Calculated properties

crystal  symmetry  system  theory  remark  average volume per atom [Å^3/atom]  measured
monoclinic Sc₂HfIr₃  P2/m  -  r2SCAN  -  17  -
rhombohedral ordered Sn₃.₅Si₂.₅C  R3m  -  HISS  -  23  -
hexagonal AgCuGa₂O₄  P6̄m2  at a pressure of 1.5 GPa  r2SCAN  -  11  -
tetragonal LaY₂In₃  P4/mmm  -  r2SCAN  -  28  -
SrAu2Al3  P6/mmm  -  MS-PBEl  -  20  -
LiAu2Si  Fm-3m  -  PET-OMat-S (machine-learned potential)  -  16  -
tetragonal SrMoO₄  P4/nbm  -  vdW-DF  -  16  SrMoO4 (I41/a): volume 14.55 Å³/atom (diffraction)
CrCdGaF6  P312  -  LDA+U  doubtful: it relaxed to a cell whose proportions differ from the given one's by over 8%  14  -